Calculated properties

PET-OMat-S+D3(BJ) (machine-learned potential) run on Sn2GeSe6 (C2/m) finished: shear modulus (Hill average) = 14.63 GPa, Young's modulus (Hill average) = 37.98 GPa, Poisson's ratio (Hill average) = 0.298
SevenNet-0 (machine-learned potential) run on Sc2AlGaSiO8 (Cm, no. 8) finished: shear modulus (Hill average) = 59.79 GPa, Young's modulus (Hill average) = 158.5 GPa, highest zone-centre vibration of the computed cell = 750.0 cm⁻¹, energy of mixing from Sc2Ga2SiO8 and Sc2Al2SiO8 in the C2/m structure = 1.986 meV/atom, Poisson's ratio (Hill average) = 0.325, longitudinal speed of sound in a polycrystal = 7.514 km/s
SevenNet-l3i5 (machine-learned potential) run on LiBiHf2O6 (R3, no. 146) finished: shear modulus (Hill average) = 52.33 GPa, Young's modulus (Hill average) = 134.3 GPa, elastic constant C11 = 187.1 GPa, elastic constant C12 = 76.34 GPa, elastic constant C13 = 60.82 GPa, elastic constant C33 = 164.4 GPa
PET-OMat-S (machine-learned potential) run on Mn (Fm-3m) finished: shear modulus (Hill average) = 60.37 GPa, Young's modulus (Hill average) = 142.9 GPa, elastic constant C11 = 96.37 GPa, elastic constant C12 = 64.56 GPa, elastic constant C44 = 134.4 GPa, Poisson's ratio (Hill average) = 0.183 [experiment: Mn (cubic): Poisson's ratio = 0.24; Mn (α, I-43m): shear modulus = 79.5 GPa, Young's modulus = 198 GPa (298 K)]
SevenNet-l3i5 (machine-learned potential) run on Mg2Sc2AlGaO8 (Pm) finished: shear modulus (Hill average) = 66.40 GPa, Young's modulus (Hill average) = 174.3 GPa, highest zone-centre vibration of the computed cell = 665.1 cm⁻¹, energy of mixing from MgScGaO4 and MgScAlO4 in the R3m structure = 2.537 meV/atom, Poisson's ratio (Hill average) = 0.313, longitudinal speed of sound in a polycrystal = 8.003 km/s
PET-OMat-S (machine-learned potential) run on In3Al2GaN6 (P31m, no. 157) finished: shear modulus (Hill average) = 78.22 GPa, Young's modulus (Hill average) = 198.6 GPa, highest zone-centre vibration of the computed cell = 684.3 cm⁻¹, energy of mixing from InGaN2 and InAlN2 in the P3m1 structure = -1.463 meV/atom, Poisson's ratio (Hill average) = 0.270, Vickers hardness (empirical estimate) = 11.81 GPa
PET-OMAD-S (machine-learned potential) run on ordered Ta0.5Nb0.5C (C2/m, no. 12) finished: shear modulus (Hill average) = 146.7 GPa, Young's modulus (Hill average) = 376.5 GPa, Poisson's ratio (Hill average) = 0.283, longitudinal speed of sound in a polycrystal = 6.567 km/s, transverse speed of sound in a polycrystal = 3.610 km/s, elastic Debye temperature = 538.9 K
optB88-vdW run on RbZnCl3 (P63/mmc, no. 194) finished: shear modulus (Hill average) = 7.15 GPa, Young's modulus (Hill average) = 19.49 GPa, elastic constant C11 = 43.73 GPa, elastic constant C12 = 15.72 GPa, elastic constant C13 = 9.34 GPa, elastic constant C33 = 57.59 GPa
PET-OMat-S (machine-learned potential) run on ordered Ta0.75Nb0.25P (C2, no. 5) finished: shear modulus (Hill average) = 113.0 GPa, Young's modulus (Hill average) = 285.7 GPa, highest zone-centre vibration of the computed cell = 398.2 cm⁻¹, energy of mixing from NbP and TaP in the I41md structure = -0.051 meV/atom, Poisson's ratio (Hill average) = 0.265, longitudinal speed of sound in a polycrystal = 5.982 km/s
PET-OMat-S (machine-learned potential) run on CsRb3Br2I2 (I4mm, no. 107) finished: shear modulus (Hill average) = 4.69 GPa, Young's modulus (Hill average) = 12.42 GPa, highest zone-centre vibration of the computed cell = 84.32 cm⁻¹, energy of mixing from Cs2BrI and Rb2BrI in the P4/mmm structure = 3.856 meV/atom, Poisson's ratio (Hill average) = 0.325, longitudinal speed of sound in a polycrystal = 2.149 km/s
PET-OMAD-S (machine-learned potential) run on HfNb2 (P-3m1, no. 164) finished: shear modulus (Hill average) = 18.81 GPa, Young's modulus (Hill average) = 53.70 GPa, elastic constant C11 = 147.2 GPa, elastic constant C12 = 122.5 GPa, elastic constant C13 = 106.0 GPa, elastic constant C33 = 145.7 GPa
PET-MAD-S 1.6 (machine-learned potential) run on TiWTe8 (P422, no. 89) finished: shear modulus (Hill average) = 16.73 GPa, Young's modulus (Hill average) = 41.81 GPa, elastic constant C11 = 69.11 GPa, elastic constant C12 = 11.10 GPa, elastic constant C13 = 1.81 GPa, elastic constant C33 = 82.88 GPa
r2SCAN+D3(BJ) run on zinc-blende AlAs finished: shear modulus (Hill average) = 45.49 GPa, Young's modulus (Hill average) = 114.5 GPa, elastic constant C11 = 119.8 GPa, elastic constant C12 = 58.50 GPa, elastic constant C44 = 59.31 GPa, Poisson's ratio (Hill average) = 0.258 [experiment: shear modulus = 44 GPa, Young's modulus = 116 GPa, C11 = 120 GPa, C12 = 57.5 GPa (zincblende), C44 = 57.2 GPa (zinc blende, 300 K), Poisson's ratio = 0.3 (zincblende)]
PET-OMat-S (machine-learned potential) run on ordered Pt3Si0.5Ge1.5 (C2/m, no. 12) finished: shear modulus (Hill average) = 54.29 GPa, Young's modulus (Hill average) = 147.3 GPa, highest zone-centre vibration of the computed cell = 258.8 cm⁻¹, energy of mixing from Pt3Ge2 and Pt3Si2 in the Cmcm structure = 11.70 meV/atom, Poisson's ratio (Hill average) = 0.357, longitudinal speed of sound in a polycrystal = 4.101 km/s
PET-OMat-S (machine-learned potential) run on TiNiSi4 (R-3m, no. 166) finished: shear modulus (Hill average) = 63.91 GPa, Young's modulus (Hill average) = 163.1 GPa, elastic constant C11 = 188.5 GPa, elastic constant C12 = 94.86 GPa, elastic constant C13 = 72.72 GPa, elastic constant C33 = 235.9 GPa
PET-OMat-S (machine-learned potential) run on Ba (Im-3m) finished: shear modulus (Hill average) = 3.63 GPa, Young's modulus (Hill average) = 9.53 GPa, elastic constant C11 = 9.51 GPa, elastic constant C12 = 8.00 GPa, elastic constant C44 = 8.81 GPa, Poisson's ratio (Hill average) = 0.313 [experiment: shear modulus = 4.86 GPa, Young's modulus = 13 GPa (bcc), C11 = 12.6 GPa (single crystal), C12 = 8 GPa (single crystal), C44 = 9.5 GPa (300 K, inelastic neutron scattering), Poisson's ratio = 0.28 (A2, 298 K)]
GFN1-xTB (tight binding) run on In6P4SbAs (C2) finished: shear modulus (Hill average) = 17.47 GPa, Young's modulus (Hill average) = 47.66 GPa, highest zone-centre vibration of the computed cell = 338.5 cm⁻¹
PET-MAD-S 1.6 (machine-learned potential) run on ZrHf5C2N4 (C2/m, no. 12) finished: shear modulus (Hill average) = 154.3 GPa, Young's modulus (Hill average) = 373.0 GPa, highest zone-centre vibration of the computed cell = 599.2 cm⁻¹, energy of mixing from ZrHf5N6 and ZrHf5C6 in the C2/m structure = -56.20 meV/atom, Poisson's ratio (Hill average) = 0.209, longitudinal speed of sound in a polycrystal = 5.857 km/s
MACE-MPA-0 (machine-learned potential) run on In2Al8P5As5 (Cm, no. 8) finished: shear modulus (Hill average) = 36.32 GPa, Young's modulus (Hill average) = 95.01 GPa, highest zone-centre vibration of the computed cell = 418.3 cm⁻¹, Poisson's ratio (Hill average) = 0.308, Vickers hardness (empirical estimate) = 5.484 GPa, longitudinal speed of sound in a polycrystal = 6.096 km/s
PET-OMat-S+D3(BJ) (machine-learned potential) run on BiAsSb2S6 (Cm, no. 8) finished: shear modulus (Hill average) = 11.55 GPa, Young's modulus (Hill average) = 29.89 GPa, highest zone-centre vibration of the computed cell = 335.6 cm⁻¹, energy of mixing from BiSbS3 and AsSbS3 in the C2/m structure = 4.786 meV/atom, Poisson's ratio (Hill average) = 0.294
MACE-MPA-0 (machine-learned potential) run on CdHgIn2Al2O8 (Pm) finished: shear modulus (Hill average) = 36.51 GPa, Young's modulus (Hill average) = 100.8 GPa, highest zone-centre vibration of the computed cell = 625.4 cm⁻¹, energy of mixing from HgInAlO4 and CdInAlO4 in the R3m structure = -0.243 meV/atom, Poisson's ratio (Hill average) = 0.380, longitudinal speed of sound in a polycrystal = 5.305 km/s
SevenNet-l3i5 (machine-learned potential) run on RuNiGeSi (P21, no. 4) finished: shear modulus (Hill average) = 53.58 GPa, Young's modulus (Hill average) = 145.8 GPa, Poisson's ratio (Hill average) = 0.361, longitudinal speed of sound in a polycrystal = 5.456 km/s, transverse speed of sound in a polycrystal = 2.547 km/s, elastic Debye temperature = 362.3 K
LDA run on Ca2Si (Fm-3m, no. 225) finished: shear modulus (Hill average) = 26.28 GPa, Young's modulus (Hill average) = 65.15 GPa, elastic constant C11 = 90.34 GPa, elastic constant C12 = 17.34 GPa, elastic constant C44 = 21.04 GPa, Poisson's ratio (Hill average) = 0.239
r2SCAN+D3(BJ) run on Se (C2, no. 5) finished: shear modulus (Hill average) = 10.80 GPa, Young's modulus (Hill average) = 27.28 GPa, Poisson's ratio (Hill average) = 0.263 [experiment: Se (amorphous): Young's modulus = 10 GPa, Poisson's ratio = 0.331 (298 K); Se (gray, P3121): shear modulus = 6.46 GPa]